PBEsol run on hexagonal lanthana (remark: doubtful) finished: effective mass of electrons = 1.28 mₑ
HSE06 run on InGaB2N4 (I-42m) finished: bulk elastic modulus = 250 GPa
PBEsol run on Cs2NaTbCl6 (Fm-3m) finished: Poisson's ratio ν_H in the Hill approximation = 0.277, polycrystalline longitudinal sound velocity = 3.164 km s⁻¹, v_t (polycrystal) = 1.757 km s⁻¹, Debye temperature from elastic constants = 186.6 K
vdW-DF run on PbCd6S3Se4 (R3m, No. 160) (remark: doubtful: it includes the strain energy of another functional's geometry) finished: ΔH_f = -0.58 eV atom⁻¹
r2SCAN+rVV10 run on Sn2VSe5Te (P3m1, No. 156) finished: net magnetization = 0.12 μB/atom
AM05 run on Mg2LaTaO6 (R-3, No. 148), +1% uniaxial strain along [11-20] (remark: doubtful) finished: hole effective mass (harmonic mean over directions) = 2.563 mₑ
r²SCAN run on Cu2Ni2TeO6 (C2/m) finished: density of states N(E) averaged over approximately E_F ± 0.4 eV = 0.224 states/eV per atom, spin polarization P close to the Fermi level = 23.29 %, largest local spin magnetic moment μ_spin = 1.628 Bohr magnetons
RPA@r2SCAN run on PtCo3Al4 (P4/mmm) finished: ΔH_f = -0.61 eV atom⁻¹
N12-SX run on C5FeO5 (C2/c, No. 15), at 8 GPa finished: theoretical direct band gap = 4.680 eV
rev-vdW-DF2 run on PbNb2O2F8 (P-1, No. 2) finished: hole effective mass (harmonic mean over directions) = 1.768 mₑ
HSE06 run on La2Al2Pb3Ge (P3m1), -1.6% uniaxial strain along [11-20] finished: volume per atom = 28.2 Å^3/atom
LDA run on Mg5ZnS2Te4 (P3m1) finished: effective mass of electrons = 0.18 mₑ
rSCAN run on YPd2P2 (P4/nmm, No. 129) (remark: doubtful: it includes the strain energy of another functional's geometry) finished: ΔH_f = -0.95 eV atom⁻¹
LMBJ run on KTaO3 (Pm-3m), +2% biaxial strain in the (110) plane, other dimensions held (remark: doubtful) finished: hole effective mass (harmonic mean over directions) = 1.828 mₑ
r²SCAN run on gamma-manganese dioxide (C2/m, No. 12) (remark: not the ground state) finished: volume per atom = 9.7 Å^3/atom [expt.: volume 9.73 Å³/atom (diffraction)]
r²SCAN run on Co7GeSi6 (P4/mmm, No. 123) finished: net magnetization = 0.40 μB/atom